Simulation summary

The (310) facet of orthorhombic Cu2SnSeS2 (Cmc2_1, #36) was studied in r²SCAN+rVV10, where its workfunction equals 5.3 eV. Within r2SCAN, IrSbTe (P213) is found to have a magnetic moment per atom of 0.0 μ_B/atom. monoclinic V2O5 (C2/m, #12) was studied in r²SCAN+rVV10, where its ε(0) equals 18. In experiments on V2O5 (Pmmn), the static permittivity is 13.8. triclinic Cu11O2(AsO4)6 (P-1, #2) was studied in r²SCAN+U, where its density equals 5.31 g/cc and its energy relative to competing phases equals 24 meV atom⁻¹. The (01-12) facet of rhombohedral Ca2Pd3Cu (R-3m, #166) was studied in r2SCAN, where its workfunction equals 3.4 eV. The (111) facet of monoclinic C2F6 (C2/m, #12) was studied in r²SCAN+D4, where its surface energy γ equals 0.1 J/m2. tetragonal CuGaSnSe4 (I-4, #82) was studied in r2SCAN, where its formation energy per atom equals -0.5 eV per atom. Within r2SCAN, tetragonal CeTiGe (I4/mmm, #139) is found to have a magnetic moment per atom of 1.0 μ_B/atom. Sc3Au5 (P4/mmm) was studied in r2SCAN, where its K_0 equals 126 GPa. monoclinic PbZrO4 (P2/c, #13) was studied in r2SCAN, where its formation energy per atom equals -2.3 eV per atom. Within HSE06, orthorhombic SeO3 (Ama2, #40) is found to have a calculated band gap of 3.8 eV. monoclinic MnP4O11 (P2_1/c, #14) was studied in r²SCAN+U (remark: the magnetic order is undecided), where its largest site-resolved magnetic moment equals 4.29 μB, its net magnetization equals 0.00 T and its energy of the lowest non-ferromagnetic order relative to the ferromagnetic state equals 0.0 meV per magnetic atom. rhombohedral GaAlO3 (R32, #155) was studied in r2SCAN, where its calculated E_g (direct) equals 5.11 eV. In the lab, GaAlO3 (alloy, R-3c) shows a band gap of 6.45 eV (film, XPS energy-loss onset). The (01-11) facet of trigonal Pt2In3 (P-3m1, #164) was studied in r2SCAN, where its workfunction equals 4.2 eV. rhombohedral CaSnTe2 (R-3m, #166) was studied in r²SCAN+rVV10, where its volume per atom equals 32 Å³ per atom. orthorhombic Ag3PSe4 (Pmn2_1, #31) was studied in DD-r²SCANH with spin-orbit coupling, where its E_g^dir − E_g (DD-r2SCANH) equals 0.16 eV. Within r2SCAN, orthorhombic Sc2CuSi3 (Fmmm, #69) is found to have a K_0 of 112 GPa. chalcopyrite CuInS2 (I-42d, #122) was studied in HSE06, where its modulus of elasticity in tension equals 72 GPa, its shear modulus of elasticity equals 27 GPa and its bulk modulus of elasticity equals 68 GPa. In experiments on it, the bulk modulus is 75 GPa. cubic TaMn (Pm-3m, #221) was studied in r2SCAN, where its ρ_0λ equals 17.1 10⁻¹⁶ Ω m², its (ρλ)_min (best transport axis) equals 17.1 10⁻¹⁶ Ω m², its resistivity–mean free path product along the least favorable axis equals 17.1 10⁻¹⁶ Ω m² and its charge-current spin polarization P_j (majority spin positive) equals 0.00 %. Within derived from the RPA on the spins' coupling (on r²SCAN+U's orbitals), monoclinic MnC4N4H20Te2 (C2/c, #15) (remark: too small to rank the orders) is found to have a RPA stabilisation of the most favourable antiparallel state with respect to the ferromagnet of 1 meV per magnetic atom. ThTe2Br2 (C2/m) was studied in r²SCAN+rVV10, where its formation energy per atom equals -1.4 eV per atom. Within HSE06, triclinic Ca3LaCr2Ti2O12 (P1, #1) is found to have a density of 4.87 g/cc and an energy relative to competing phases of 23 meV atom⁻¹. monoclinic ordered Sr1.25Ca0.75Si (Pm, #6) was studied in r²SCAN+rVV10, where its formation energy per atom equals -0.5 eV per atom. The (11-20) facet of hexagonal V2Cu3Sb4 (P6_3/mmc, #194) was studied in r2SCAN, where its workfunction equals 4.6 eV.